crystal	space group	case	method	remark	result	lab value
In<sub>4</sub>Te<sub>2</sub>SeS	P3m1, #156	under biaxial strain of -1% in the (0001) plane	PBE+D3(BJ)	without LO-TO splitting	top zone-centre optical mode 236 1/cm	-
Rb<sub>2</sub>SnCl<sub>6</sub>	P4/mnc, #128	-	DFT-PBE	-	m<sub>e</sub>* 0.59 m₀	-
In<sub>2</sub>CH<sub>2</sub>	I-4m2, #119	-	PBE0	-	calculated minimum direct energy gap 2.491 eV	-
rhombohedral perovskite KNbO<sub>3</sub>	-	-	DFT-PBE	-	calculated electronic band gap 2.5 eV	-
Pb<sub>3</sub>SnRu<sub>2</sub>O<sub>9</sub>	P4/mmm, #123	under biaxial strain of +4.5% in the (001) plane	PET-OMat-S (machine-learned potential)	-	elastic strain energy 33.81 meV per atom; ⟨σ<sub>∥</sub>⟩ (tension positive) 8.184 GPa	-
ZrPt3S4Se4	P2/m	-	rVV10	-	V/N 22 Å³/atom	-
Pb2Cd3S4Se	Imm2	+1.5% biaxial strain in the (001) plane, other dimensions held	rev-vdW-DF2	doubtful	m<sub>e</sub>* 0.30 m₀	-
Li<sub>7</sub>NbO<sub>6</sub>	R3, #146	(0001)-plane biaxial strain: +2%, cell clamped out of plane	DFT-PBE	doubtful	m<sub>e</sub>* 2.62 m₀	-
BiGaTe<sub>3</sub>	-	2D slab	HSE03	doubtful	E<sub>vac</sub> − E<sub>CBM</sub> 5.0 eV	-
Cd<sub>2</sub>ZnTe<sub>3</sub>	Cm, #8	under uniaxial strain of +1% in the [001] direction	Stillinger-Weber (force field)	-	elastic strain energy 0.543 meV per atom; applied uniaxial stress (σ > 0 for tension) 0.550 GPa	-
SiC	P-6m2, #187	-	GFN1-xTB (tight binding)	-	V/N 10 Å³/atom	SiC (R3m): volume 10.33 Å³/atom (diffraction)
Nb<sub>2</sub>O<sub>5</sub>	Pmmn, #59	-	DFT-PBEsol	-	calculated electronic band gap 2.2 eV	Nb2O5 (phase not stated): band gap 3.49 eV
Ga<sub>2</sub>Al<sub>2</sub>SbAs<sub>3</sub>	Cm, #8	under biaxial strain of +2.25% in the (010) plane	GFN1-xTB (tight binding)	-	V/N 25 Å³/atom	-
Mo<sub>2</sub>Re	Fmmm, #69	-	PET-OMat-S (machine-learned potential)	-	V/N 16 Å³/atom	-
Mn2ZrTiO6	R3	-	DFT-PBE	-	calculated minimum direct energy gap 1.557 eV	-
Mg<sub>2</sub>CdPb	F-43m, #216	constrained to the Li<sub>2</sub>CdPb lattice	DFT-r2SCAN	doubtful	avg. Fermi velocity v<sub>F</sub> 9.176 10⁵ m/s	-